Computed values

At the PBEsol+DMFT level, substitutional vanadium on the hafnium site (site 1 of 2) in trigonal Hf4S10Zr (P-3m1, #164) (1/12 substitution) shows a largest screened d-shell local moment in the paramagnetic phase of 1.112 μB and a max. instantaneous d moment of 1.861 μB.
According to hybrid DFT (HSE06), a (110)-oriented surface of orthorhombic Ni2W (Immm, #71) (4.2 Å thick) has an electronic DOS in a window of about ±0.2 eV centered on the Fermi energy of 0.578 states/eV per atom.
According to optB88-vdW, a (001)-oriented surface of monoclinic NiO3Si (C2/c, #15) (4.9 Å thick) (remark: doubtful: it includes the strain energy of another functional's geometry) has a specific surface energy of 1.46 J/m2.
According to PET-OMat-S (machine-learned potential), the (001) surface of FeAl (Imma) (12.3 Å film) has a specific surface energy of 1.57 J/m2.
According to hybrid DFT (HSE06), a (11-20)-oriented surface of rhombohedral AlBaSrZn (R3m, #160) (6.7 Å thick) (remark: doubtful: it includes the strain energy of another functional's geometry) has a specific surface energy of 0.56 J/m2.
According to vdW-DF2, a neutral native scandium interstitial in monoclinic As3Sb2Sc6Te (C2/m, #12) (36 atoms per supercell) has an electronic DOS in a window of about ±0.4 eV centered on the Fermi energy of 0.465 states/eV per atom.
In the lab, SnS (orthorhombic monolayer, Pnma) shows an optical gap of 1.4 eV (monolayer, UV-visible absorption). At the hybrid DFT (HSE06) level, a sheet of SnS (Cmc21) (3 layers) shows a computed Eg of 1.77 eV.
At the hybrid DFT (HSE06) level, rhombohedral Bi2CdK4 (R-3m, #166) shows a computed maximum bandgap in the neighbourhood of the Fermi energy of 0.911 eV and a computed energy separation between the highest filled and lowest empty states of 0.911 eV.